Simulation summary

crystal & space group & experimental value & method & remark & result \\
\hline
AlAgRb$_{2}$Sb$_{2}$ & #72 & - & r²SCAN+rVV10 & - & calculated smallest valence-to-conduction band separation at the same k-point 0.53 eV \\
Ta4Fe5Sb4 & P-43m & - & r²SCAN & - & calculated smallest valence-to-conduction band separation at the same k-point 0.48 eV \\
tetragonal lead titanium oxide & #99 & density = 7.94 g/cm³ (tetragonal, calculated from crystal structure) & HSEsol & - & calculated smallest valence-to-conduction band separation at the same k-point 3.92 eV; calculated E$_{gap}$ with SO coupling 2.90 eV; volumetric mass density 7.95 g/cm3; energy relative to competing phases -19 meV per atom \\
InCu$_{3}$O$_{6}$ & #65 & - & r²SCAN+U & - & calculated smallest valence-to-conduction band separation at the same k-point 0.74 eV \\
Cd$_{2}$MgPrCsS$_{5}$ & #156 & - & HSE & 4f levels left out & calculated smallest valence-to-conduction band separation at the same k-point 2.97 eV; calculated E$_{gap}$ with SO coupling 2.93 eV \\
AlInO$_{3}$ & #33 & - & HSE & - & calculated smallest valence-to-conduction band separation at the same k-point 4.14 eV; calculated E$_{gap}$ with SO coupling 4.12 eV \\
Pt$_{2}$GeP$_{2}$S & #4 & - & HSE & - & calculated smallest valence-to-conduction band separation at the same k-point 1.83 eV; volumetric mass density 9.57 g/cm3; energy relative to competing phases 19 meV per atom \\
Cd2GeSiP4 & I-4 & - & HSE06+D3 & - & calculated smallest valence-to-conduction band separation at the same k-point 2.00 eV; calculated E$_{gap}$ with SO coupling 1.99 eV; volumetric mass density 4.43 g/cm3; energy relative to competing phases 0 meV per atom \\
Cu3Ta7O19 & P-1 & - & r²SCAN+U & - & calculated smallest valence-to-conduction band separation at the same k-point 2.01 eV \\
tricalcium dinitride (Ca$_{3}$N$_{2}$) & #12 & Ca3N2 (α, anti-bixbyite, Ia-3): band gap = 1.55 eV & HSE & - & calculated smallest valence-to-conduction band separation at the same k-point 2.48 eV \\
Li6Zn2In4Ga8Se12S5 & P-3m1 & - & HSE & - & calculated smallest valence-to-conduction band separation at the same k-point 1.46 eV; calculated E$_{gap}$ with SO coupling 1.44 eV \\
ordered CdAs$_{0.5}$P$_{0.5}$ & #14 & - & HSE & - & calculated smallest valence-to-conduction band separation at the same k-point 1.09 eV \\
InScSb$_{2}$B$_{3}$N$_{3}$Te$_{6}$ & #143 & - & HSE & - & calculated smallest valence-to-conduction band separation at the same k-point 0.89 eV \\
La2Ta3O8S2 & Pnnm & - & HSE & - & calculated smallest valence-to-conduction band separation at the same k-point 1.84 eV; calculated E$_{gap}$ with SO coupling 1.81 eV \\
DySi3O & R-3m & - & HSE & 4f levels left out & calculated smallest valence-to-conduction band separation at the same k-point 1.60 eV \\
SnGe$_{2}$N$_{4}$ & #166 & - & HSE06+D3 & - & calculated smallest valence-to-conduction band separation at the same k-point 3.12 eV; volumetric mass density 6.63 g/cm3; energy relative to competing phases 74 meV per atom \\
AsP & #156 & AsP (alloy, Cmce): band gap = 0.23 eV (FTIR absorption); P0.5As0.5 (alloy, Cmce): band gap = 0.26 eV (absorption edge from polarised infrared reflection) & HSE & - & calculated smallest valence-to-conduction band separation at the same k-point 2.43 eV; calculated E$_{gap}$ with SO coupling 0.95 eV \\
AlAuTe$_{2}$ & #33 & - & HSE & - & calculated smallest valence-to-conduction band separation at the same k-point 1.32 eV; volumetric mass density 6.63 g/cm3; energy relative to competing phases 31 meV per atom \\
tungsten(VI) oxytetrabromide (WOBr$_{4}$) & #79 & - & HSE & - & calculated smallest valence-to-conduction band separation at the same k-point 2.00 eV \\
SnVF8 & Pmna & - & r²SCAN+U+rVV10 & - & calculated smallest valence-to-conduction band separation at the same k-point 2.12 eV \\
Be$_{3}$GeAs$_{2}$Te$_{2}$ & #115 & - & HSE & - & calculated smallest valence-to-conduction band separation at the same k-point 1.32 eV \\
PtMnCdCuO$_{6}$ & #51 & - & HSE & - & calculated smallest valence-to-conduction band separation at the same k-point 1.61 eV \\
Sn$_{4}$CaTe$_{5}$ & #166 & - & HSE & - & calculated smallest valence-to-conduction band separation at the same k-point 0.57 eV \\
vanadium trioxide (V$_{2}$O$_{3}$) & #73 & V2O3 (monoclinic, antiferromagnetic insulator, C2/c): band gap = 0.75 eV (single crystal, optical conductivity) & r²SCAN+U & - & calculated smallest valence-to-conduction band separation at the same k-point 0.93 eV \\
TaLuPbSrO$_{6}$ & #4 & - & HSE & - & calculated smallest valence-to-conduction band separation at the same k-point 4.88 eV; volumetric mass density 8.78 g/cm3; energy relative to competing phases 19 meV per atom \\
tantalum(V) oxybromide (TaOBr$_{3}$) & #136 & - & HSE & - & calculated smallest valence-to-conduction band separation at the same k-point 3.32 eV \\
RuRbOF$_{5}$ & #1 & - & HSE & - & calculated smallest valence-to-conduction band separation at the same k-point 2.27 eV \\
Zn$_{5}$CdSe$_{3}$S$_{3}$ & #1 & - & HSE & - & calculated smallest valence-to-conduction band separation at the same k-point 2.52 eV; volumetric mass density 4.77 g/cm3; energy relative to competing phases 16 meV per atom \\
In$_{2}$SbSe$_{2}$ & #12 & - & HSE & - & calculated smallest valence-to-conduction band separation at the same k-point 1.37 eV \\
CaSi$_{2}$Se$_{2}$ & #164 & - & HSE & - & calculated smallest valence-to-conduction band separation at the same k-point 1.13 eV; calculated E$_{gap}$ with SO coupling 1.02 eV \\
Si$_{13}$Se$_{2}$ & #115 & - & HSE & - & calculated smallest valence-to-conduction band separation at the same k-point 0.80 eV \\
MnThSbN & #129 & - & HSE & - & calculated smallest valence-to-conduction band separation at the same k-point 1.36 eV \\